Compound  Space group  System  Functional  Result  expt.
PdSeI2  P-1  (1-12) face  r²SCAN+rVV10  surface energy per unit area 0.22 J m-2  -
ordered CdTe0.2Se0.8  I-4m2  -  the RPA on formation and cohesion (on r²SCAN's orbitals)  cohesive energy E_coh from ACFDT-RPA 2.36 eV atom⁻¹; RPA formation energy -0.68 eV atom⁻¹  -
Co3Ga2Ge2  Immm  u: 10.0, j: 1.13, double counting: fixed, bands: pbesol, kelvin: 768  PBEsol+DMFT at 768 K with U = 10 eV, J = 1.13 eV and a fixed double counting, paramagnetic  calculated paramagnetic-phase band gap from dynamical mean-field theory 0.0 eV; DMFT mass enhancement 1/Z 1.61; electronic specific heat coefficient γ per formula unit from dynamical mean-field theory 13.5 mJ/(mol K²); largest long-time local moment (z component, paramagnetic DMFT) 0.37 Bohr magnetons; largest equal-time local moment ⟨m_z²⟩^(1/2) from dynamical mean-field theory (DMFT) 1.429 Bohr magnetons  -
C2ONSF  Pca21  -  r²SCAN+D4  net magnetization 0.00 μB per atom  -
Ba3PbF8  I4/mmm  -  r²SCAN  net magnetization 0.00 μB per atom  -
rock-salt YS  -  -  the RPA on formation and cohesion (on r²SCAN's orbitals)  cohesive energy E_coh from ACFDT-RPA 5.76 eV atom⁻¹; RPA formation energy -2.25 eV atom⁻¹  -
Rb2NaAlO3  C2/m  -  HSE  calculated VBM–CBM gap 4.35 eV  -
Al2CO  R-3m  -  AFQMC on cohesion (against r²SCAN)  AFQMC correction to the cohesive energy -0.03 eV atom⁻¹  -
BaIr2In3  P6/mmm  (11-21) face  r²SCAN+rVV10  WF 3.28 eV  -
Hf2N  P42/mnm  (211) face  r²SCAN  WF 3.37 eV  -
Ca2Mn3O8  C2/m  -  r²SCAN  compression modulus 147 GPa  bulk modulus = 136.8 GPa (monoclinic layered, 290 K, high-pressure neutron powder diffraction)
KInTe2  I4/mcm  -  HSE  formation energy from the elements -0.84 eV atom⁻¹  -